Computed values

WC run on monoclinic zirconia, strained +2.25% in shear between [100] and [010] finished: calculated minimum direct energy gap = 3.699 eV; vs measured: unstrained ZrO2 (monoclinic, P21/c): smallest direct gap = 5.3 eV (electron energy loss spectroscopy)
HSE06 run on Bi₄Ba₃O₉ (space group R32, no. 155) finished: calculated minimum direct energy gap = 2.433 eV